Calculated properties

According to vdW-DF-cx, GeS2 [P63mc] has a cell volume per atom of 19.5 Å³ per atom. In the lab, GeS2 (I-42d) shows a volume of 22.88 Å³/atom (diffraction). At the r²SCAN level, Si₅O₄Se₆ [#82] shows a cell volume per atom of 27.9 Å³ per atom. At the r²SCAN level, Sn₂Hf₃C₂ [#166] shows a cell volume per atom of 18.3 Å³ per atom. According to HSE06, Ba4Pb3TiO12 [Im-3m] has a cell volume per atom of 14.8 Å³ per atom.